Simulation summary

zinc-blende gallium monoarsenide, +3% (001) biaxial strain, out-of-plane dimension fixed by PBE -> energy relative to the unstrained structure 16.92 meV atom⁻¹, avg. in-plane stress (+ = tension) 3.547 GPa
rhombohedral PbZnS$_{2}$ [R$\bar{3}$m, no. 166] by PBEsol -> formation energy from the elements -0.51 eV per atom
rhombohedral Y$_{3}$InGaN$_{5}$ [R3m, no. 160] by SevenNet-l3i5 (machine-learned potential) -> volume per atom 13.4 Å^3/atom
GaBC [P-6m2], on the lattice of AlBC by r2SCAN -> nearest-neighbor distance averaged over all atoms 1.956 Å, mean Ga-site bond distance (CN = 18) 2.725 Å
rhombohedral Zr$_{5}$C$_{2}$N$_{3}$ [R$\bar{3}$m, no. 166] by MACE-MPA-0 (machine-learned potential) -> volume per atom 12.6 Å^3/atom
CoNiO$_{4}$, two-dimensional (2D) nanosheet, uniaxial Δa/a$_{0}$ = -2%, with a the shortest lattice vector by PBE -> net magnetic moment μ 0.17 μ_B/atom
monoclinic Pb$_{4}$S$_{2}$SeTe [Pm, no. 6] by rev-vdW-DF2 -> formation energy from the elements -0.52 eV per atom
orthorhombic CoCu [Pmmn, no. 59], with the lattice vectors of PtCu by PBEsol -> density of electronic states g(E) within roughly 0.2 eV on either side of the Fermi level 1.037 states/eV per atom, spin polarization around the Fermi energy -67.70 %, largest single-site spin moment (m$_{max}$) 1.750 Bohr magnetons, direction-averaged ω$_{p}$ 5.902 eV, direction-averaged resistivity scaling figure of merit (ρ$_{0λ}$) 8.018 10⁻¹⁶ Ω m²
rutile-type nickelous fluoride by PBE -> speed of sound (shear waves, polycrystal) 2.953 km s⁻¹, elastic Debye temperature θ$_{D}$ 437.0 K [expt.: transverse speed of sound = 3.088 km/s (rutile, 300 K, isotropic Hill average from single-crystal elastic constants, ultrasonic pulse), Debye temperature = 461.9 K (rutile, 300 K, from elastic constants, from Hill average sound velocities at room temperature, ultrasonic pulse)]
BiInO3 [R32], +0.75% shear strain between [1-100] and [11-20] by PET-OMat-S (machine-learned potential) -> energy relative to the unstrained structure 0.128 meV atom⁻¹, shearing stress (τ) 0.364 GPa
rhombohedral Cd$_{2}$SnSiO$_{6}$ [R3, no. 146], -3.6% (10$\bar{1}$0) biaxial strain, out-of-plane dimension fixed by PET-OMat-S (machine-learned potential) -> energy relative to the unstrained structure 33.84 meV atom⁻¹, avg. in-plane stress (+ = tension) -13.47 GPa
hexagonal ordered Al$_{0.125}$Ga$_{0.875}$P [P$\bar{6}$m2, no. 187] by PBE+D3(BJ) -> volume per atom 23.5 Å^3/atom
tetragonal SrCaTi$_{2}$O$_{6}$ [P4/mmm, no. 123] by SevenNet-l3i5 (machine-learned potential) -> formation energy from the elements -3.11 eV per atom
LiScN2Br2 [P21/c], on the lattice of LiScN2Cl2 by PBEsol -> density of electronic states g(E) within roughly 0.4 eV on either side of the Fermi level 0.350 states/eV per atom
orthorhombic MnFe$_{2}$Ir$_{4}$Ni$_{5}$ [Pmmm, no. 47] by PBEsol -> volume per atom 12.0 Å^3/atom
Be2YNbSi2 [P-3m1] by MACE-MPA-0 (machine-learned potential) (remark: without LO-TO splitting) -> highest Γ-point phonon frequency 621 1/cm
HfMo2 [Fd-3m] by LDA -> volume per atom 17.2 Å^3/atom [expt.: volume = 17.90 Å³/atom (diffraction)]
disodium sulfate-V, ε$_{biax}$ = +1.5% in the (001) plane by r2SCAN (remark: doubtful) -> m$_{h}$* (harmonic average over directions) 4.789 m_e
tetragonal BaMgBiCl [P4/nmm, no. 129], at 1 GPa by PBEsol -> lattice parameter a 5.569 Å, lattice parameter c 8.809 Å, crystallographic density D$_{x}$ 4.936 g cm⁻³, nearest-neighbor distance averaged over all atoms 2.706 Å, d$_{min}$(Ba–first shell) 3.030 Å, maximum first-shell bond length around barium 3.611 Å
IrCoNi2Si8 [P4mm] by PET-OMat-S (machine-learned potential) -> bulk elastic modulus 154 GPa
NbWTe4, free-standing 2D crystal, +3% biaxial strain in its plane by r2SCAN -> energy relative to the unstrained structure 16.86 meV atom⁻¹, average in-plane stress (tensile positive) 2.398 N/m
orthorhombic LaBi$_{2}$ [Cmce, no. 64] by PBEsol -> density of electronic states g(E) within roughly 0.4 eV on either side of the Fermi level 0.449 states/eV per atom
tetragonal Al$_{3}$C$_{2}$F [P$\bar{4}$m2, no. 115] by r2SCAN (remark: doubtful: it includes the strain energy of another functional's geometry) -> formation energy from the elements -0.39 eV per atom
gray tin (elemental tin) by r2SCAN -> volume per atom 35.4 Å^3/atom [expt.: volume = 34.19 Å³/atom (diffraction)]
monoclinic InVAs$_{2}$I$_{2}$ [Cm, no. 8] by vdW-DF-cx -> net magnetic moment μ 0.14 μ_B/atom
LuIn3 [Pm-3m] by rSCAN (remark: doubtful) -> density of electronic states g(E) within roughly 0.2 eV on either side of the Fermi level 0.389 states/eV per atom
Cu2PH [P-6m2], at 6 GPa by HSE06 -> calculated energy gap 0.00 eV
2H-carborundum [P6$_{3}$mc, no. 186], ε_[1$\bar{1}$00] = -3%, uniaxial by LDA -> energy relative to the unstrained structure 14.45 meV atom⁻¹, longitudinal stress in uniaxial tension (+) or compression (−) -15.08 GPa
tetragonal Nb$_{6}$PtPd [P4/mmm, no. 123], ε$_{biax}$ = -0.5% in the (110) plane by PBE -> density of electronic states g(E) within roughly 0.2 eV on either side of the Fermi level 1.040 states/eV per atom, energy relative to the unstrained structure 0.992 meV atom⁻¹, avg. in-plane stress (+ = tension) -1.376 GPa
cubic rubidium copper trifluoride by PBEsol -> density of electronic states g(E) within roughly 0.4 eV on either side of the Fermi level 0.346 states/eV per atom
cubic ordered Hf$_{0.25}$Zr$_{0.75}$C [P$\bar{4}$3m, no. 215] by PBE -> crystallographic density D$_{x}$ 6.357 g cm⁻³, nearest-neighbor distance averaged over all atoms 2.193 Å, lattice parameter a 5.074 Å, mean Zr-site bond distance (CN = 4) 2.200 Å
monoclinic Pb$_{3}$Zr$_{2}$SnO$_{9}$ [Pm, no. 6] by WC -> CBM effective mass 0.61 m_e